Calculations on Ti4SnSb (P-6m2, No. 187) (superlattice with a 1 + 1 repeat) with SevenNet-0 (machine-learned potential) yield an average volume per atom of 18 Å3/atom. Calculations on Nb5Pd (P4/mmm) with DFT (PBEsol) yield an average volume per atom of 17 Å3/atom. Calculations on Hf2HgN (P63/mmc, No. 194) with HSE12+SOC yield an average volume per atom of 16 Å3/atom. Calculations on Nb4PdIn (Cmmm) with r2SCAN meta-GGA yield an average volume per atom of 18 Å3/atom. In the lab, PdTe (P63/mmc) shows a volume of 21.17 Å³/atom (diffraction). With r2SCAN meta-GGA, we obtain for NiAs-type palladium monotelluride an average volume per atom of 22 Å3/atom. With PET-MAD-S 1.6 (machine-learned potential), we obtain for TaNbWAl (P4mm, No. 99) (superlattice with a 3 + 3 repeat) an average volume per atom of 17 Å3/atom. Calculations on V3Cr3Sn2 (R-3) (2 + 2 superlattice) with r2SCAN meta-GGA yield an average volume per atom of 14 Å3/atom. Calculations on Fe3Pd2Pt2Ni (I4mm, No. 107) (superlattice with a 1 + 1 repeat) with r2SCAN meta-GGA yield an average volume per atom of 14 Å3/atom. With vdW-DF2, we obtain for MgZnC3 (P2/m, No. 10) (superlattice with a 1 + 1 repeat) an average volume per atom of 13 Å3/atom. With PET-OMat-S (machine-learned potential), we obtain for HfTaW2Si2 (Fmm2, No. 42) an average volume per atom of 16 Å3/atom. With MACE-MPA-0 (machine-learned potential), we obtain for FePtCo2Mn4Pd4 (P1) (4 + 4 superlattice) an average volume per atom of 14 Å3/atom. Measurements on NbS (P-6m2) find a volume of 15.55 Å³/atom (diffraction). With DFT-LDA, we obtain for niobium monosulfide (NbS) (P-6m2, No. 187) an average volume per atom of 15 Å3/atom.